formula	symmetry	system	experiment	method	remark	atomic volume [Å^3/atom]
D023 MnPd$_3$	I4/mmm, tetragonal	-	volume = 14.83 Å³/atom (diffraction)	r2SCAN	-	14.9
Bi$_3$TeS$_2$	P$\bar{3}$m1, trigonal	-	-	r2SCAN+rVV10	-	30.1
Ba$_5$SrO$_6$	C2/m, monoclinic	-	-	r2SCAN	-	20.6
Fe$_{0.767}$Ni$_{0.233}$Al	Pm$\bar{3}$m, cubic	random solid solution	-	r2SCAN	The cell didn't keep the structure that is given, since it was strained by 5%, so its values are those of a distorted form	12.3
hexagonal lanthanum(III) hydroxide	-	-	-	r2SCAN	-	10.2
Ti$_{0.9}$Hf$_{0.1}$S$_3$	P2$_1$/m, monoclinic	random solid solution	-	r2SCAN+rVV10	-	18.8
Cu$_2$ZrS$_3$	P2$_1$/m, monoclinic	-	-	r2SCAN+rVV10	-	19.2
WNi$_6$Ga	P4/mmm, tetragonal	-	-	r2SCAN	-	11.3
PdGeBi	C2/m, monoclinic	-	-	r2SCAN+rVV10	-	22.2
ordered TiTe$_{0.5}$Se$_{1.5}$	Pm, monoclinic	-	-	r2SCAN+rVV10	-	23.6
CaCo2O4	Pnma	-	-	r2SCAN	-	9.3
LaNiO3	R-3c	-	volume = 11.25 Å³/atom (diffraction)	r2SCAN	-	11.3
AuZrF6	P-1	-	-	r2SCAN+rVV10	-	14.8
Mg$_{0.754}$Ca$_{0.246}$O	Fm$\bar{3}$m, cubic	random solid solution	-	r2SCAN	-	10.5
Zr$_{0.381}$Sn$_{0.619}$O$_2$	P4$_2$/mnm, tetragonal	random solid solution	-	r2SCAN	-	12.4
BaFeB	P4/nmm	-	-	r2SCAN+rVV10	-	22.1
Ta0.75V2.25B2	P4/mbm	random alloy	-	r2SCAN	-	10.5
ScV0.25P0.75O4	I41/amd	random alloy	-	r2SCAN	-	10.8
Sc5Ge2.25Sn0.75	P63/mcm	random alloy	-	r2SCAN	-	20.9
Zr$_{0.267}$Hf$_{0.733}$N	Fm$\bar{3}$m, cubic	random solid solution	-	r2SCAN	-	11.7
MgS2O7	P-1	-	-	r2SCAN	-	13.5
ordered Mg$_{0.2}$Cd$_{0.8}$S	R3m, rhombohedral	-	-	r2SCAN+rVV10	-	24.5
Ta4NbC4	I4/m	-	-	r2SCAN	-	12.2
B$_{0.222}$Al$_{3.778}$C$_3$	R$\bar{3}$m, rhombohedral	random solid solution	-	r2SCAN	-	11.3
ZnGe$_{0.875}$Sn$_{0.125}$P$_2$	I$\bar{4}$2d, tetragonal	random solid solution	-	r2SCAN	-	20.2
B$_{0.022}$In$_{0.978}$As	F$\bar{4}$3m, cubic	random solid solution	-	r2SCAN+rVV10	-	27.7
Gd$_{1.5}$La$_{0.5}$O$_3$	P$\bar{3}$m1, trigonal	random solid solution	-	r2SCAN	-	14.8
Te0.627S0.373	P3121	random alloy	-	r2SCAN+rVV10	-	31.2
NaCl-type tin(II) selenide	-	-	volume = 27.27 Å³/atom (diffraction)	r2SCAN+rVV10	-	26.8
BAs$_{0.631}$P$_{0.369}$	F$\bar{4}$3m, cubic	random solid solution	-	r2SCAN	-	12.9
V$_9$S$_8$	P1, triclinic	-	-	r2SCAN	-	16.5
hafnium indium carbide MAX phase	-	-	-	r2SCAN	-	17.6